formula; space group; system; method; remark; result; lab value
U3Si; I4/mmm; started as C2/m; HSE06; doubtful: it includes the strain energy of another functional's geometry; formation energy -0.3 eV per atom; U3Si (I4/mcm): formation enthalpy -100 kJ/mol (fluorine bomb calorimetry)
AlB2; No. 191; +2% [1-100] uniaxial strain; r2SCAN; -; "density of states within about 0.2 eV of the Fermi energy 0.116 states/eV per atom; ΔE vs. the undeformed cell 6.026 meV atom⁻¹; uniaxial stress (tension positive) 11.11 GPa"; -
ordered Cd0.375Hg0.625O; No. 1; at 4 GPa; evGW0@PBEsol; -; computed minimum direct band gap 1.392 eV; -
AlBN2; No. 160; -; HSE06; -; computed band-gap energy 4.5 eV; -